Task: estimate the r2SCAN meta-GGA result for VAu₃Se₄ in P4̄3m.
Answer: V/N 27.1 Å³/atom

Q: What does DFT (PBEsol) give for Ni₄Yb₂AsP₃ in Amm2 (remark: doubtful: it relaxed to a cell whose proportions differ from the given one's by over 8%)?
A: The longitudinal sound speed in the polycrystalline material is 5.125 km/s, the v_t (polycrystal) is 2.825 km/s and the Θ_D (elastic) is 389.4 K.

Q: What does MACE-MPA-0 (machine-learned potential) give for the (110) surface of AgIn4 in I4/mmm (7.0 Å film)?
A: The surface energy per unit area is 0.40 J/m².

Q: What does HSE06 hybrid DFT give for GaYCO in C2/m?
A: The computed VBM–CBM gap is 1.58 eV.

Q: What does HSE06 hybrid DFT give for the (101) face of AuNi₂Zr₂ in P4/mbm (10.4 Å film)?
A: The DOS within ~0.2 eV of E_F is 0.506 states/eV per atom.

Task: estimate the HSE06 hybrid DFT result for a Hg-on-Ag substitution (Hg_Ag) in MnAg₂F₆ in C2/m (1 in 6) (remark: doubtful).
Answer: computed largest eigenvalue gap in the neighborhood of the Fermi level 2.376 eV

Task: estimate the DFT (PBEsol) result for a neutral As vacancy (V_As) (4-fold site) in Be₄NaAs₃ in R3̄m (32-atom cell, from the pure elements).
Answer: defect formation enthalpy ΔH_f 3.03 eV

Task: estimate the DFT-LDA result for the (112̄0) face of CoPtGe in P3m1 (8.1 Å film).
Answer: work function φ 5.04 eV

Task: estimate the vdW-DF3-opt2 result for Zn₂CdS₂Se in P6₃mc.
Answer: computed smallest valence-to-conduction band gap at the same k-point 1.119 eV

Q: What does HSE06 hybrid DFT give for an O-on-N substitution (O_N) (site 4 of 4) in NbTa₇N₈ in C2 (1 in 24)?
A: The computed energy gap between occupied and unoccupied states is 0.000 eV.

Q: What does HSE06 hybrid DFT give for scheelite-type calcium molybdenum oxide in I4₁/a?
A: The computed VBM–CBM gap is 5.07 eV.
Experimentally, CaMoO4 (I41/a) has a band gap of 3.87 eV (powder, optical band gap).

Q: What does OFR2 give for a neutral Si-on-Co antisite in Hf3Co2Ni4Si6 in C2/m (45-atom cell)?
A: The DOS within ~0.4 eV of E_F is 0.492 states/eV per atom, the degree of spin polarisation around E_F is -11.82 %, the net spin magnetisation per cell is 5.269 Bohr magnetons and the maximum atom-resolved spin moment is 0.711 Bohr magnetons.

Q: What does AM05 give for a Na-on-Ba substitution (Na_Ba) in EuGe2-type barium silicide (11.1% Na)?
A: The DOS within ~0.4 eV of E_F is 0.316 states/eV per atom.

Q: What does DFT (PBEsol) give for a neutral O vacancy (site 2 of 2) in BaO2 in Cmce (24-atom cell, O-rich)?
A: The defect formation enthalpy ΔH_f is 0.95 eV.

Q: What does SevenNet-0 (machine-learned potential) give for Co2NiCu in R3m?
A: The B_0 is 161 GPa.

Task: estimate the HSE03 result for the (010) surface of LaCo2Ga5 in Immm (17.1 Å film).
Answer: computed VBM–CBM gap 0.00 eV